DFT results

[DFT (PBEsol)] ScHfSnN (P6_3mc, No. 186): elastic constant C33 = 238.4 GPa, elastic constant C44 = 92.27 GPa, Poisson's ratio (Hill average) = 0.247, longitudinal speed of sound in a polycrystal = 5.272 km/s, transverse speed of sound in a polycrystal = 3.056 km/s, elastic Debye temperature = 397.9 K
[MACE-MPA-0 (machine-learned potential)] MnGaSn (I4mm, No. 107) (remark: not the ground state; doubtful: it relaxed to a cell whose proportions differ from the given one's by over 8%; without LO-TO splitting): top optical phonon = 146 cm-1
[r2SCAN meta-GGA] CdHgS2 (C2, No. 5), (010) plane strained biaxially by +1.2% (remark: doubtful: two programs disagree under PBEsol): shortest distance from S to its first shell of neighbours = 2.408 Å
[TM] LaYO4 (P1, No. 1), (010) plane strained biaxially by +4.5%: energy relative to the unstrained cell = 29.15 meV/atom, mean in-plane stress, positive in tension = 7.169 GPa
[AM05] Y2CN2O2 (P6_3/mmc, No. 194): computed smallest direct gap = 4.061 eV
[PET-OMAD-S (machine-learned potential)] Al2In3N5 (Imm2, No. 44): volume = 13 Å³/atom
[r2SCAN meta-GGA] yttrium pentaphosphide (P2_1/m, No. 11), +1.6% uniaxial strain parallel to [010]: volume = 21 Å³/atom
[r2SCAN meta-GGA] BaRa3Pd2O6 (C2, No. 5): density = 8.392 g/cm³, mean distance to the nearest neighbour = 2.287 Å, lattice constant a = 5.734 Å, lattice constant b = 13.54 Å, lattice constant c = 5.734 Å, β of the conventional cell = 92.32 °
[evGW0@PBEsol] TlInSeCl6 (I-4, No. 82): computed smallest direct gap = 4.123 eV
[HSE06 hybrid DFT] InGa2BP4 (Pm): energy of formation = -0.2 eV/atom
[DFT (PBEsol)] 4H-SiC (P63mc), +1.5% shear strain between [0001] and [1-100]: energy relative to the unstrained cell = 1.147 meV/atom, shear stress = 2.333 GPa
[r2SCAN meta-GGA] AuAt (F-43m, No. 216): volume = 37 Å³/atom
[optB86b-vdW] Sr2CaFe3Si6 (C2/m, No. 12) (remark: doubtful: it includes the strain energy of another functional's geometry): energy of formation = -0.4 eV/atom
[r2SCAN meta-GGA] CdHgBe2Te4 (P3m1): energy of formation = -0.3 eV/atom
[PET-MAD-S 1.6 (machine-learned potential)] CuPb2As3 (Cc), -1.5% biaxial strain in the (010) plane: energy relative to the unstrained cell = 3.334 meV/atom, mean in-plane stress, positive in tension = -1.285 GPa
[HSEsol] SiAs (R-3m): computed band gap = 1.0 eV; vs experiment: SiAs (C2/m): band gap 1.45 eV (powder, diffuse reflectance)
[HSE06 hybrid DFT] HgSnGaF6 (P3, No. 143): density of states within about 0.2 eV of the Fermi level = 0.295 states/eV per atom
[DFT (PBEsol)] Al7Sb (P-6m2, No. 187): bulk modulus = 71 GPa
[WC] Sc2InAlN4 (P4mm, No. 99): computed band gap = 0.2 eV
[r2SCAN meta-GGA] InCu (P6_3/mmc, No. 194): density of states within about 0.2 eV of the Fermi level = 0.426 states/eV per atom, mean Fermi velocity = 10.63 10⁵ m/s
[DFT-LDA] Ba3MgTe4 (Pm-3m, No. 221): volume = 38 Å³/atom
[DFT-LDA] Ag2ZnGeTe4 (I-42m, No. 121): density of states within about 0.2 eV of the Fermi level = 0.138 states/eV per atom
[r2SCAN meta-GGA] MgPtPd2 (P4/mmm, No. 123), (001) plane strained biaxially by -1% (remark: without LO-TO splitting): top optical phonon = 265 cm-1
[HISS] Pd2Cd3 (P-3m1, No. 164): density of states within about 0.2 eV of the Fermi level = 0.274 states/eV per atom